First-principles data

BEEF-vdW run on Y2ZnIn3 (space group Cm) finished: electronic DOS in a window of about ±0.2 eV centered on the Fermi energy = 0.534 states/eV per atom
vdW-DF run on trigonal KSnAs (space group P3m1) finished: cell volume per atom = 34.6 A^3/atom [experimental value: KSnAs (P63mc): volume = 31.13 Å³/atom (diffraction)]
HSE06 run on cubic ZrFe5 (space group F-43m), at 5 GPa (remark: without LO-TO splitting) finished: ω_max(Γ) = 400 cm⁻¹
r²SCAN run on Ba2PtSe (space group R-3m) finished: electron effective mass = 0.35 m0
r²SCAN run on Au6LiAg (space group Cmmm) finished: mean separation ⟨d⟩ between lithium and its 12 closest neighbors = 2.878 Å
PBEsol run on 21R-SiC (space group R3m), +3.6% uniaxial strain along [1-100] (remark: without LO-TO splitting) finished: ω_max(Γ) = 926 cm⁻¹ [experimental value: unstrained SiC (3-layer polytype, F-43m): highest zone-centre phonon = 795 cm⁻¹ (Raman)]
r²SCAN run on zinc-blende GaN (space group F-43m), +0.75% uniaxial strain along [111] finished: cell volume per atom = 11.5 A^3/atom [experimental value: unstrained GaN (P63mc): volume = 11.52 Å³/atom (diffraction)]
PBEsol+SOC run on hexagonal TaRu3Co2 (space group P-6m2) finished: electronic DOS in a window of about ±0.2 eV centered on the Fermi energy = 1.200 states/eV per atom, highest spin moment of any atom = 1.105 Bohr magnetons, maximum absolute m_orb over all atomic sites = 0.066 Bohr magnetons
PET-OMAD-S (machine-learned potential) run on orthorhombic Mg4Bi2AsPO12 (space group Amm2) finished: cell volume per atom = 12.8 A^3/atom
PBEsol run on cubic HfAuGa (space group F-43m) finished: lowest ω_opt(Γ) (< 0 if imaginary) = 156.5 cm⁻¹, signed birefringence (nε − nω) = 0.000
MACE-MPA-0 (machine-learned potential) run on hexagonal Ti3Ir2NiAl3 (space group P-62m) finished: cell volume per atom = 14.8 A^3/atom
MACE-MPA-0 (machine-learned potential) run on tetragonal CaAuZn2Si (space group I4mm) (remark: without LO-TO splitting) finished: ω_max(Γ) = 300 cm⁻¹
SevenNet-l3i5+D3(BJ) (machine-learned potential) run on tetragonal LiZnAsO4 (space group I-4), on the lattice of LiZnPO4 (remark: without LO-TO splitting) finished: ω_max(Γ) = 802 cm⁻¹
PBEsol run on trigonal ordered PbGe0.5Si2.5 (space group P3m1) finished: enthalpy of formation = 0.33 eV atom⁻¹
PET-MAD-S 1.6 (machine-learned potential) run on ZrZnCuIn (space group F-43m) (remark: without LO-TO splitting) finished: ω_max(Γ) = 190 cm⁻¹
MACE-MPA-0 (machine-learned potential) run on rhombohedral NaH3N3C3O3Cl (space group R3m) finished: lowest ω_opt(Γ) (< 0 if imaginary) = 53.98 cm⁻¹
SevenNet-l3i5 (machine-learned potential) run on triclinic MnIn2S2Se2 (space group P1) finished: lowest ω_opt(Γ) (< 0 if imaginary) = 63.89 cm⁻¹
r²SCAN+rVV10 run on orthorhombic CaPbZr2O6 (space group Imm2) finished: enthalpy of formation = -3.19 eV atom⁻¹
HSE06 run on rhombohedral FrKI2 (space group R-3m), +3% biaxial strain in the (0001) plane, other dimensions held finished: theoretical bandgap energy = 4.45 eV
HSE06 run on trigonal Sr2CoZnO2Se2 (space group P3m1), -1% uniaxial strain along [11-20] (remark: not the ground state) finished: highest spin moment of any atom = 2.464 Bohr magnetons, total energy per atom referenced to zero strain = 0.540 meV per atom, σ (uniaxial, tension positive) = -0.838 GPa
HLE16 run on ZnTaVO6 (space group P1) (remark: doubtful) finished: electron effective mass = 6.60 m0
r²SCAN+SOC run on rhombohedral Lu2NS (space group R3m) finished: electronic DOS in a window of about ±0.2 eV centered on the Fermi energy = 0.386 states/eV per atom, mean magnitude of the group velocity on the Fermi surface = 4.275 10⁵ m/s
r²SCAN run on cubic V3Hg (space group Pm-3n) (remark: doubtful) finished: cell volume per atom = 15.1 A^3/atom
OFR2 run on tetragonal AgHg2AlTe4 (space group I-42m), at 6 GPa finished: cell volume per atom = 29.1 A^3/atom
rVV10 run on monoclinic Ga3TeSe2 (space group Cm), -1% biaxial strain in the (001) plane finished: theoretical bandgap energy = 0.15 eV
r²SCAN run on monoclinic Hf3ZrTa2N6 (space group C2) (remark: doubtful: the cell and its end members may not have kept one structure) finished: ΔE_mix vs. Immm Hf2TaN3 and Immm Zr2TaN3 = -3.126 meV per atom
PBEsol run on Sr2CaSnTeSe3 (space group Pm) finished: mh* (harmonic average over directions) = 0.621 m0, isotropic shear modulus μ (Hill approximation) = 26.49 GPa, VRH-averaged elastic modulus E = 66.64 GPa, frequency of the highest optical mode at Γ in the computed cell = 207.0 cm⁻¹, ΔE_mix vs. P2/m Sr2CaSnTe4 and P2/m Sr2CaSnSe4 = 19.28 meV per atom, Poisson's ratio νH in the Hill approximation = 0.258
r²SCAN run on ZnSi (space group P21/m) finished: electronic DOS in a window of about ±0.2 eV centered on the Fermi energy = 0.193 states/eV per atom, directionally averaged bare plasma frequency = 4.550 eV, orientationally averaged ρλ figure of merit = 21.89 10⁻¹⁶ Ω m²
PBEsol run on orthorhombic CsPbBr3 (space group Pnma), -0.8% uniaxial strain along [010] finished: total energy per atom referenced to zero strain = 0.139 meV per atom, σ (uniaxial, tension positive) = -0.152 GPa
LDA (VWN) run on ZrPt2S3Se3 (space group P3m1) (remark: doubtful: the gap is so narrow that the bands may be crossed or inverted) finished: theoretical bandgap energy = 0.02 eV
PET-OMat-S (machine-learned potential) run on tetragonal RhPt2Zn (space group I-4m2) (remark: without LO-TO splitting) finished: ω_max(Γ) = 205 cm⁻¹
WC run on TiW2Pt2Al3 (space group P4mm) finished: electronic DOS in a window of about ±0.2 eV centered on the Fermi energy = 0.483 states/eV per atom